compound & symmetry & case & functional & remark & result & measured \\
\hline
Ir4Bi4Te3S & R3 & - & MS2 & - & theoretical bandgap 0.18 eV & - \\
Nb2TaGe2 & P4/mbm & - & DFT (PBEsol) & - & compression modulus 198 GPa & - \\
KTaN2 & I-42d & - & HSE06 hybrid DFT & - & theoretical direct gap E_g,dir 3.670 eV & KTaN2 (Pbca): band gap = 2.5 eV (powder, diffuse reflectance) \\
CsCl2 & I4/mmm & Ba substituting for Cs, 1 in 10 & r²SCAN+D4 & doubtful: the cell's symmetry or starting geometry may have kept it from a lower structure & substitution energy E_sub -2.87 eV & - \\
Ba4As2O & I4mm & (100) facet, thickness t = 10.1 Å & HSE06 hybrid DFT & - & theoretical direct gap E_g,dir 0.905 eV & - \\
OsZrAs & P-62m & (10-10) facet, thickness t = 22.7 Å & r2SCAN meta-GGA & - & average nearest-neighbor distance ⟨d_NN⟩ 2.578 Å; distance between the top and bottom atomic planes of the slab 21.36 Å; separation of the closest pair of atoms 2.453 Å & - \\
Ga3Ba2Si & P-6m2 & (11-20) facet, thickness t = 8.6 Å & GAM & doubtful: it includes the strain energy of another functional's geometry & γ_surf 0.56 J m-2 & - \\
InLa4Te3 & I4/mmm & - & DFT-LDA & - & density of electronic states g(E) within roughly 0.4 eV on either side of the Fermi level 0.555 states/eV per atom & - \\
Sn4S5 & I4/m & (001) facet, thickness t = 11.1 Å & r2SCAN meta-GGA & - & density of electronic states g(E) within roughly 0.2 eV on either side of the Fermi level 0.443 states/eV per atom & - \\
AlCo2Zr2 & P4/mbm & (100) facet, thickness t = 6.9 Å & DFT (PBEsol) & - & γ_surf 2.25 J m-2 & - \\
In5GaTeSe5 & Cm & - & DFT-LDA & doubtful: it includes the strain energy of another functional's geometry & formation energy per atom -0.45 eV per atom & - \\
In4Au3Sb2 & Immm & (100) facet, thickness t = 9.3 Å & r2SCAN meta-GGA & - & γ_surf 0.48 J m-2 & - \\
Ru6NbHf5 & Immm & - & r²SCAN+SOC & - & density of electronic states g(E) within roughly 0.4 eV on either side of the Fermi level 0.485 states/eV per atom & - \\
Hf2Cr2C3 & P-1 & - & vdW-DF-cx & - & density of electronic states g(E) within roughly 0.4 eV on either side of the Fermi level 0.568 states/eV per atom & - \\
HfCu2BaSe4 & I222 & - & r2SCAN meta-GGA & - & theoretical direct gap E_g,dir 1.663 eV & - \\
PtPdTa8 & P-1 & - & HSE06 hybrid DFT & - & theoretical bandgap 0.00 eV & - \\
BaMnP2Se8 & P-3 & (10-10) surface, 15.8 Å film & r2SCAN meta-GGA & - & total magnetic moment per atom 0.25 Bohr magnetons per atom & - \\
CaNiGa4 & Pmma & (001) surface, 13.6 Å film & BEEF-vdW & doubtful: it includes the strain energy of another functional's geometry & γ_surf 0.63 J m-2 & - \\
AgPd14Hf & P4/mmm & v_Pd^{0} (site 5 of 5), 32-atom cell, μ_i = μ_i(pure element) & vdW-DF-cx & doubtful: it includes the strain energy of another functional's geometry & E_form 1.76 eV & - \\
Zr8NO3 & C2/m & neutral Zr vacancy (site 1 of 3), 36-atom cell, from the pure elements & r2SCAN meta-GGA & - & E_form 3.41 eV & - \\
ordered Sr2.5Ca0.5Zn2 & P4/mmm & (101) facet, thickness t = 11.3 Å & r2SCAN meta-GGA & - & average nearest-neighbor distance ⟨d_NN⟩ 3.251 Å; distance between the top and bottom atomic planes of the slab 10.70 Å; separation of the closest pair of atoms 2.563 Å & - \\
NbTaK2O6 & Imm2 & v_O^{0} (site 1 of 3), 30 atoms/cell & HSE06 hybrid DFT & doubtful: the moment doesn't fit the electron count, so bands are partly filled on this k-mesh & theoretical widest gap in the density of states around E_F 2.864 eV; theoretical energy of the lowest unoccupied state relative to the highest occupied state 0.000 eV; total magnetic moment per cell 1.75 μ_B; maximum spin magnetic moment on a single atom 0.191 μ_B & undoped KTa0.5Nb0.5O3 (alloy): band gap = 3.6 eV \\
Al2SeSTe & Cc & - & WC & - & isotropic shear modulus μ (Hill approximation) 18.41 GPa; VRH-averaged elastic modulus E 44.69 GPa; maximum zone-centre vibrational frequency of the computational cell 456.5 cm⁻¹; median photon energy hν for optical transitions 5.220 eV; ν_H 0.214; longitudinal acoustic velocity (polycrystalline average) 3.702 km s⁻¹ & - \\
GaPdLa2 & P4/mmm & (110) facet, thickness t = 7.7 Å & r²SCAN+SOC & - & work function Φ 3.01 eV & - \\